DFT results

| compound | symmetry | case | method | remark | result | experiment |
|---|---|---|---|---|---|---|
| CoCsC<sub>4</sub>O<sub>4</sub> | I-4 | - | DFT (r2SCAN) | - | lattice constant a 8.341 Å; lattice constant c 5.332 Å | - |
| copper indium telluride | I-42d | - | DFT (r2SCAN) | doubtful: the k-mesh, or the interpolation on it, may be too coarse | lattice constant a 6.265 Å; lattice constant c 12.38 Å | a = 6.17 Å (298 K) |
| Pd-Al compound PdAl<sub>2</sub> | Pnma | Ag-for-Pd substitution, 1 in 8 | DFT (r2SCAN) | - | lattice constant a 5.551 Å; lattice constant b 4.111 Å; lattice constant c 8.073 Å; mean distance from the doped site to its 12 nearest neighbours 2.819 Å; change in volume per atom 2.904 % | - |
| PdTeI | P42/mmc | - | DFT (r2SCAN) | - | lattice constant a 7.989 Å; lattice constant c 5.684 Å | - |
| calcium arsenide CaAs<sub>2</sub> | Pnma | - | DFT (r2SCAN) | - | lattice constant a 6.950 Å; lattice constant b 3.781 Å; lattice constant c 10.57 Å | - |
| cesium rubidium aluminum chloride Cs<sub>2</sub>RbAlCl<sub>6</sub> | Fm-3m | K-for-Rb substitution, 1 in 4 | DFT (r2SCAN) | - | lattice constant a 10.80 Å; mean distance from the doped site to its 6 nearest neighbours 3.034 Å; change in volume per atom -1.303 % | - |
| MoSi2-type PdTi<sub>2</sub> | - | Pt-for-Pd substitution, 1 in 9 | DFT (r2SCAN) | - | lattice constant a 3.105 Å; lattice constant c 9.909 Å; mean distance from the doped site to its 8 nearest neighbours 2.727 Å; change in volume per atom -0.066 % | - |
| SnHfS<sub>2</sub>Se<sub>2</sub> | P3m1 | - | r2SCAN+D3(BJ) | - | lattice constant a 3.724 Å; lattice constant c 24.30 Å | - |
| yttrium cobalt silicide Y<sub>3</sub>Co<sub>7</sub>Si<sub>2</sub> | C2/m | - | DFT (r2SCAN) | - | lattice constant a 8.864 Å; lattice constant b 5.118 Å; lattice constant c 8.235 Å | - |
| Th3P4-type La<sub>3</sub>Se<sub>4</sub> | - | - | DFT (r2SCAN) | - | lattice constant a 9.106 Å | a = 9.06 Å (diffraction) |
| PdNi4In | F-43m | Ga substituting for In, 1 in 4 | DFT (r2SCAN) | - | lattice constant a 6.682 Å; mean distance from the doped site to its 16 nearest neighbours 2.772 Å; change in volume per atom -1.431 % | - |
| Zn<sub>4</sub>CdSeTe<sub>4</sub> | Cm | - | hybrid DFT (HSE06) | - | lattice constant a 7.514 Å; lattice constant b 4.338 Å; lattice constant c 17.97 Å | - |